Calculated properties

Crystal	Space group	System	Method	Result	experimental value
orthorhombic InSbSe3	No. 36	under uniaxial strain of -3% in the [100] direction	r2SCAN+D3(BJ)	lattice constant a 3.833 Å; unit-cell parameter b 20.04 Å; length of lattice vector c 6.906 Å; ρ_calc 5.929 g/cm³; average nearest-neighbor distance 2.707 Å; minimum first-shell distance around Se 2.688 Å	unstrained InSbSe3 (α, orthorhombic): density 6.16 g/cm³
tetragonal KNi2Se2	No. 139	under 4 GPa	DFT-PBEsol	lattice constant a 3.823 Å; length of lattice vector c 12.21 Å; ρ_calc 5.852 g/cm³; average nearest-neighbor distance 2.501 Å; minimum first-shell distance around Ni 2.323 Å; first-shell Ni bond distance (max.) 2.323 Å	KNi2Se2 (tetragonal ThCr2Si2-type, I4/mmm) at ambient pressure: a = 3.91, c = 13.414 Å (powder, diffraction)
1T-PdS2	P-3m1	-	r2SCAN+D3(BJ)	lattice constant a 3.557 Å; length of lattice vector c 4.748 Å; ρ_calc 5.442 g/cm³; average nearest-neighbor distance 2.393 Å; Pd–neighbour distance averaged over the 6 closest atoms 2.393 Å	PdS2 (Pbca): density 4.75 g/cm³
triclinic HfS2Br2	No. 2	-	HSE06+D3	lattice constant a 6.700 Å; unit-cell parameter b 6.846 Å; length of lattice vector c 7.380 Å; ρ_calc 5.023 g/cm³; average nearest-neighbor distance 2.405 Å; Br–neighbour distance averaged over the 2 closest atoms 2.732 Å	-
monoclinic Li5InO4	No. 12	-	DFT-r2SCAN	lattice constant a 4.679 Å; unit-cell parameter b 9.900 Å; length of lattice vector c 4.647 Å; ρ_calc 3.346 g/cm³; average nearest-neighbor distance 1.961 Å; conventional-cell β 100.1 °	-
trigonal ZrHf2SSe5	No. 156	under 0.5 GPa	r2SCAN+rVV10	lattice constant a 3.737 Å; length of lattice vector c 18.23 Å; ρ_calc 6.592 g/cm³; average nearest-neighbor distance 2.645 Å; minimum first-shell distance around Hf 2.664 Å; first-shell Hf bond distance (max.) 2.664 Å	-
rock-salt ZrC	Fm-3m	+1% uniaxial strain along [111]	DFT-r2SCAN	lattice constant a 4.721 Å; ρ_calc 6.518 g/cm³; average nearest-neighbor distance 2.360 Å; minimum first-shell distance around C 2.360 Å; first-shell C bond distance (max.) 2.360 Å; average transverse strain -0.202 %	unstrained ZrC (Fm-3m): a = 4.696 Å (polycrystal, 97.3% dense, XRD with Si internal standard); unstrained ZrC (cubic, Fm-3m): density 6.56 g/cm³ (theoretical)
magnesium metasilicate post-perovskite	-	-	DFT-HSE06	lattice constant a 2.679 Å; unit-cell parameter b 9.085 Å; length of lattice vector c 6.646 Å; ρ_calc 4.122 g/cm³; average nearest-neighbor distance 1.839 Å; minimum first-shell distance around O 1.788 Å	MgSiO3 (enstatite (orthorhombic), Pbca): density 3.18 g/cm³ (synthetic)
orthorhombic RbKPdBr4	No. 47	-	DFT-HSE06	lattice constant a 4.492 Å; unit-cell parameter b 7.500 Å; length of lattice vector c 7.724 Å; ρ_calc 3.514 g/cm³; average nearest-neighbor distance 2.754 Å; mean nearest-neighbour (NN) separation for bromine 2.450 Å	-
Sr2MnO2Cl2	I4/mmm	-0.8% uniaxial strain along [001]	DFT-r2SCAN	lattice constant a 4.158 Å; length of lattice vector c 15.01 Å; ρ_calc 4.262 g/cm³; average nearest-neighbor distance 2.429 Å; minimum first-shell distance around Mn 2.079 Å; first-shell Mn bond distance (max.) 2.079 Å	unstrained Sr2MnO2Cl2 (I4/mmm): a = 4.092, c = 14.938 Å (150 K, neutron powder diffraction)
triclinic Ca4RuN4	No. 2	-	DFT-r2SCAN	lattice constant a 6.022 Å; unit-cell parameter b 6.035 Å; length of lattice vector c 8.571 Å; ρ_calc 3.859 g/cm³; average nearest-neighbor distance 2.132 Å; Ca–neighbour distance averaged over the 4 closest atoms 2.449 Å	-
rhombohedral ordered Ba0.5Ca0.5Se	No. 166	-	DFT-r2SCAN	lattice constant a 4.442 Å; length of lattice vector c 21.89 Å; ρ_calc 4.467 g/cm³; average nearest-neighbor distance 3.095 Å; Se–neighbour distance averaged over the 6 closest atoms 3.151 Å	-
trigonal TiWS2Te2	No. 156	-	r2SCAN+rVV10	lattice constant a 3.437 Å; length of lattice vector c 13.19 Å; ρ_calc 6.780 g/cm³; average nearest-neighbor distance 2.530 Å	-
CrSi2-type tantalum digermanide	-	under 10 GPa	DFT-r2SCAN	lattice constant a 4.866 Å; length of lattice vector c 6.660 Å; ρ_calc 11.90 g/cm³; average nearest-neighbor distance 2.619 Å; minimum first-shell distance around Ge 2.612 Å; first-shell Ge bond distance (max.) 2.838 Å	TaGe2 (CrSi2 type, P6222) at ambient pressure: density 11.392 g/cm³ (X-ray density); TaGe2 (hexagonal, P6222) at ambient pressure: a = 4.95, c = 6.74 Å
Nb4W	P-1	-	DFT-PBEsol	lattice constant a 3.229 Å; unit-cell parameter b 5.386 Å; length of lattice vector c 5.393 Å; ρ_calc 10.81 g/cm³; average nearest-neighbor distance 2.782 Å; W–neighbour distance averaged over the 8 closest atoms 2.783 Å	-
monoclinic AlVO4 (aluminum vanadate)	No. 12	-	DFT-HSE06	lattice constant a 11.61 Å; unit-cell parameter b 3.590 Å; length of lattice vector c 6.392 Å; ρ_calc 3.715 g/cm³; average nearest-neighbor distance 1.742 Å; conventional-cell β 107.7 °	-